SCAN gives Mn9InGa2 [P-62m] (-1% biaxial strain in the (0001) plane) (remark: doubtful) a DOS within ~0.4 eV of EF of 0.794 states/eV per atom, a spin polarization ratio near the Fermi energy of -12.75 % and a maximum atom-resolved spin moment of 2.737 Bohr magnetons. SevenNet-l3i5+D3(BJ) (machine-learned potential) gives β-tritin tetranitride [P63/m] an E_f of 0.16 eV atom⁻¹. GGA-PBEsol gives trigonal Mo4SeTe7 [P3m1] (+1% uniaxial strain along [1-100]) a directional harmonic mean hole mass ⟨1/mh*⟩⁻¹ of 1.438 m_e. AM05 predicts that monoclinic Ge2Si [C2/m] has an E_f of 0.02 eV atom⁻¹. LDA predicts that w-boron nitride [P63mc] has a compression modulus of 402 GPa. Experimentally, it has a bulk modulus of 375 GPa (wurtzite). GGA-PBEsol gives 3R-copper(I) gallium oxide an electron effective mass of 0.47 m_e. PBE+D3(BJ) predicts that beta-trigermanium tetranitride has a volume of 12.8 Å^3/atom. PET-MAD-S 1.6 (machine-learned potential) gives orthorhombic InAlAsP [Pmm2] a volume of 24.2 Å^3/atom. LAK gives hexagonal LuGaO3 [P63/mmc] a calculated VBM–CBM gap of 3.10 eV. GGA-PBE gives monoclinic HfTi3Si4 [P21/m] (+1.5% biaxial strain in the (001) plane) a distance from silicon to the furthest atom in its first coordination sphere of 2.865 angstrom and an out-of-plane strain normal to (001) of -0.803 %. PBE+D3(BJ) predicts that monoclinic NiIrCl6 [C2] (-3% uniaxial strain along [100]) has a distance from chlorine to the furthest atom in its first coordination sphere of 2.350 angstrom and a ⟨ε⊥⟩ of 0.749 %. r²SCAN gives CaB6 [Pm-3m] a volume of 10.1 Å^3/atom. Experimentally, it has a volume of 10.17 Å³/atom (diffraction).